Q: What does HSE06 give for neutral Ga on the Sn site (site 2 of 3) in Sr2Mg3GaSn4 [No. 115] (30-atom host supercell) (remark: doubtful)?
A: The mean density of states in a window of roughly ±0.4 eV centred on EF is 0.240 states/eV per atom.

In experiments on C (graphene, P63/mmc), the work function is 4.31 eV (monolayer, film, 300 K, scanning Kelvin probe microscopy with gold-calibrated tip).
Task: estimate the r2SCAN+rVV10 result for an isolated sheet of C [No. 191] (thickness of 4 layers) (remark: doubtful).
Answer: work function φ 4.31 eV

Q: What does r2SCAN+rVV10 give for PbB2O3F2 [No. 157]?
A: The ΔHf is -2.66 eV per atom.

Q: What does LDA give for the (110) face of YHfIr2 [No. 123] (t_film = 6.8 Å)?
A: The work function φ is 4.18 eV.

Task: estimate the HSEsol result for the (110) face of MnCo2Ga3 [No. 123] (t_film = 5.9 Å).
Answer: calculated bandgap energy 0.00 eV

Task: estimate the HSE06 result for a neutral Pd vacancy (10-fold site) in Pd7ZnAs2Te2 [I4/mmm] (24-atom cell, from the pure elements) (remark: doubtful: it includes the strain energy of another functional's geometry).
Answer: energy of formation 1.88 eV

Task: estimate the WC result for the (110) face of Sc3Ru2Ni [No. 123] (t_film = 6.7 Å) (remark: doubtful: it includes the strain energy of another functional's geometry).
Answer: surface formation energy 2.16 J m-2

Q: What does HSE06 give for the (010) face of ordered Mg0.25Cd0.75Te [No. 8] (t_film = 9.2 Å)?
A: The average nearest-neighbor distance ⟨dNN⟩ is 2.771 Å, the slab thickness between the outermost nuclei is 7.405 Å and the minimum atomic pair distance r_min is 2.728 Å.

Q: What does PBEsol give for Nb substituting for Ti in TiAl7 [No. 12] (1 of 9 replaced)?
A: The a-axis length is 4.984 Å, the lattice parameter b is 2.874 Å, the unit-cell edge length c is 18.26 Å, the ⟨d⟩ from the doped site to its 12 NNs is 2.838 Å and the relative change in mean atomic volume is 0.136 %.

Q: What does HSE06 give for a neutral Al-site vacancy in Mn4AlSnC2 [No. 187] (32-atom host supercell) (remark: not the ground state; doubtful)?
A: The net spin magnetization integrated over the cell is 49.23 Bohr magnetons.

Q: What does LDA give for the (0001) face of AgSnCl3 [No. 148] (t_film = 12.0 Å) (remark: doubtful: it includes the strain energy of another functional's geometry)?
A: The surface formation energy is 0.03 J m-2.

Task: estimate the HSE12s result for neutral Ge on the Si site in ordered Sn0.375Si0.125Ge0.5 [No. 38] (32-atom host supercell).
Answer: mean density of states in a window of roughly ±0.4 eV centred on EF 0.045 states/eV per atom